Crystal & Space group & Case & Theory & Remark & Result & observed \\
\hline
trigonal Ga1 Ge1 Sb1 Se1 & P3m1 & - & PET-OMAD-S+D3(BJ) (machine-learned potential) & doubtful: it relaxed to a cell whose proportions differ from the given one's by over 8% & shear modulus (Hill average) 25.10 GPa; Young's modulus (Hill average) 62.46 GPa; elastic constant C11 93.75 GPa; elastic constant C12 26.04 GPa; elastic constant C13 24.27 GPa; elastic constant C33 48.51 GPa & - \\
hexagonal Al3 Ca2 Pd1 (10-10) surface & P6_3/mmc & 9.7 Å film & r2SCAN & - & theoretical band gap 0.0 eV & - \\
tetragonal C1 Hf1 N1 Zr1 (100) surface & I-4m2 & 4.6 Å film & HSE06 & - & work function 2.4 eV & - \\
Ca8PtIn2 & C2/m & (001) surface, 6.7 Å film & r2SCAN & - & density of states within about 0.2 eV of the Fermi level 1.069 states/eV per atom & - \\
L21 NbCo2Al & - & Nb-site Zr, 1 in 8 & PBEsol & - & density of states within about 0.4 eV of the Fermi level 0.513 states/eV per atom; spin polarisation near the Fermi level 27.98 %; net spin moment of the cell 14.98 μB; largest spin moment on one atom 0.990 μB & - \\
orthorhombic Ag1 Cl2 Cs1 (001) surface & Cmcm & 11.1 Å film & PBEsol & - & ionization energy 5.4 eV & - \\
triclinic K2 Mo1 O3 S1 & P-1 & S-site F, 1 in 4 & r2SCAN+D3(BJ) & doubtful: it includes the strain energy of another functional's geometry & substitution energy -1.4 eV & - \\
TiSi2-type TiGe2 & - & - & PBEsol+DMFT & - & largest lasting moment of a d shell in the paramagnet 0.106 μB; largest instantaneous moment of a d shell 1.639 μB; mass enhancement of the quasiparticles 1.116 & - \\
triclinic Ge4 Sn3 & P-1 & neutral interstitial Sn, 28-atom cell, Ge-rich & PET-OMat-S (machine-learned potential) & - & formation energy 2.0 eV & - \\
tetragonal Mo4 Rh5 Zn1 (110) surface & P4/mmm & 3.9 Å film & PBEsol & - & work function 4.7 eV & - \\
monoclinic Hf1 Se3 Te1 Zr1 & C2/m & neutral vacant Se site (next to 2 Hf and 1 Zr), 36-atom cell, from the pure elements & r2SCAN+D3(BJ)-ATM & - & formation energy 3.4 eV & - \\
NbMo8 & I4/mmm & - & LDA & - & density of states within about 0.2 eV of the Fermi level 0.548 states/eV per atom & - \\
tetragonal As2 Ga1 Ni7 (100) surface & I4/mmm & 5.4 Å film & HSE06 & doubtful: it includes the strain energy of another functional's geometry & surface energy 1.5 J/m2 & - \\
monoclinic O5 P1 W1 & C2/c & O-site As (site 2 of 3), 1 in 20 & HSE06 & - & substitution energy 4.9 eV & - \\
tetragonal As1 Br5 Cs2 & I4mm & neutral vacant Br site (site 1 of 2), 32-atom cell & LDA & - & net spin moment of the cell 1 μB; largest spin moment on one atom 0.876 μB & - \\
HfTa5W6 & Immm & (001) surface, 13.7 Å film & r2SCAN & - & density of states within about 0.2 eV of the Fermi level 0.918 states/eV per atom & - \\
Ti2SiAsTe2 & - & neutral As-on-Ti antisite in a sheet, 24-atom cell & BEEF-vdW & - & density of states within about 0.4 eV of the Fermi level 0.382 states/eV per atom & - \\
orthorhombic Li2 O3 Zr1 (100) surface & Cmmm & 8.4 Å film & r2SCAN+rVV10 & - & ionization energy 6.0 eV & - \\
Cd1 Mg1 O6 Zn4 & - & thin film exposing the (100) face, about 13 Å thick ({001} on the underlying tetragonal axes), with Cu for the outermost Zn & PBEsol & doubtful & work function 5.4 eV & - \\
rhombohedral Mg1 Sn4 Te5 (11-20) surface & R-3m & 8.8 Å film & PBEsol & - & theoretical band gap 0.8 eV & - \\
PbHfO3 & P21/m & (010) surface, 10.3 Å film & HSE06 & - & ionization energy 5.7 eV & - \\
rhombohedral Ag1 Cu5 Ni1 (11-20) surface & R3m & 6.5 Å film & WC & - & work function 4.2 eV & - \\
bcc V & - & - & MEAM (force field) & - & volume 14 Å³/atom & volume = 13.86 Å³/atom (diffraction) \\
tetragonal C5 Ta3 V2 (110) surface & I4/mmm & 6.5 Å film & PET-OMAD-S (machine-learned potential) & - & surface energy 1.5 J/m2 & - \\